When a two-dimensional (2D) nanosheet of PuI3 (plutonium iodide) is calculated with PBEsol+SOC (remark: doubtful), the density of states within about 0.2 eV of the Fermi level is 1.964 states/eV per atom.
Experimentally, unstrained Cu2ZnSiS4 (wurtz-stannite, Pmn21) has a smallest direct gap of 3.48 eV (single crystal, E parallel to c, extrapolated to 0 K, piezoreflectance). We ran GLLB-SC on orthorhombic Cu2ZnSiS4 (+4.5% uniaxial strain along [010]) and found that its calculated smallest direct gap is 2.989 eV.
When Ir4CuNi3 intermetallic (Amm2, No. 38) is calculated with MACE-MPA-0 (machine-learned potential), the volume is 13.0 Å³/atom.
When LaCaPS (R-3m, No. 166) is calculated with PET-MAD-S 1.6 (machine-learned potential) (remark: without LO-TO splitting), the top optical phonon is 266 cm-1.
We ran SevenNet-0 (machine-learned potential) on Ru3NiSi4 (R3) and found that its volume is 12.7 Å³/atom.
When Ir2Ni (P-3m1) (+1.5% biaxial strain in the (11-20) plane, other dimensions held) is calculated with HSE12s, the density of states within about 0.2 eV of the Fermi level is 0.698 states/eV per atom, the mean Fermi velocity is 6.330 10⁵ m/s, the energy relative to the unstrained cell is 14.31 meV/atom and the mean in-plane stress, positive in tension is 11.32 GPa.
We ran r²SCAN+SOC on CsCl-type CoAl and found that its density of states within about 0.2 eV of the Fermi level is 0.384 states/eV per atom.
We ran r2SCAN on Ru2Hf2C3 (C2/m) and found that its lattice constant a is 10.62 Å, its lattice constant b is 3.230 Å, its lattice constant c is 5.339 Å, its density is 11.37 g/cm³, its mean distance to the nearest neighbour is 2.108 Å and its β of the conventional cell is 108.4 °.
When NaZnAsO4 (I-4) is calculated with LDA (remark: doubtful), the hole mass (harmonic mean over directions) is 3.015 m_e.
When V3Fe2Co3 intermetallic (Pm, No. 6) is calculated with SevenNet-l3i5 (machine-learned potential), the energy of formation is -0.10 eV/atom.
We ran r2SCAN on KNaAl2Ge2 (potassium sodium aluminum germanide) (P4mm, No. 99) (at 6 GPa) and found that its lowest optical phonon at the zone centre (negative if imaginary) is 86.32 cm⁻¹.
When TaSe2 (tantalum selenide) (R-3m, No. 166) (+1.6% biaxial strain in the (0001) plane, other dimensions held) is calculated with r²SCAN+D3(BJ), the mean distance to the nearest neighbour is 2.602 Å, the shortest distance from Se to its first shell of neighbours is 2.602 Å and the longest distance from Se to its first shell of neighbours is 2.602 Å.
When Au3BiO6 (gold bismuth oxide) (Cmmm, No. 65) is calculated with r2SCAN, the lattice constant a is 7.201 Å, the lattice constant b is 10.48 Å, the lattice constant c is 3.680 Å, the density is 10.71 g/cm³ and the mean distance to the nearest neighbour is 2.069 Å.
When Mn2FePt9 (P-3m1) is calculated with PBEsol, the volume is 14.5 Å³/atom.
Experiment gives TiAu (Pm-3m) at ambient pressure a volume of 17.23 Å³/atom (diffraction). We ran PBEsol on B19 TiAu (at 5 GPa) and found that its volume is 15.7 Å³/atom.
We ran SCAN on ordered Sn0.5Ge0.5O2 (P21/c, No. 14) and found that its hole mass (harmonic mean over directions) is 1.440 m_e.
When CaLaIrAu intermetallic (Amm2, No. 38) is calculated with vdW-DF-cx, the volume is 23.7 Å³/atom.
We ran EV93 on In3Al2Sb2As3 (Imm2, No. 44) and found that its hole mass (harmonic mean over directions) is 0.116 m_e.
When C4H12Si (Pnma, No. 62) is calculated with rVV10, the mean electron mass is 0.58 m_e.
We ran HSE06 on FrCrS2 (francium chromium sulfide) (R-3m, No. 166) (spins up-up-down-down) and found that its net moment is 0.00 μB/atom.
We ran HSE06 on K2NiPbO4 (potassium nickel lead oxide) (P2/m, No. 10) (spins alternating (001) planes) and found that its largest spin moment on one atom is 1.750 μB.
We ran PBEsol on CoCuAl2 intermetallic (P4/mmm, No. 123) and found that its net moment is 0.09 μB/atom.
When SnMg7S6Se2 (P3m1, No. 156) is calculated with PBEsol, the volume is 24.5 Å³/atom.
We ran r2SCAN on K3TaSeTe3 (R3m, No. 160) (-1% uniaxial strain along [0001]) and found that its mean electron mass is 1.01 m_e.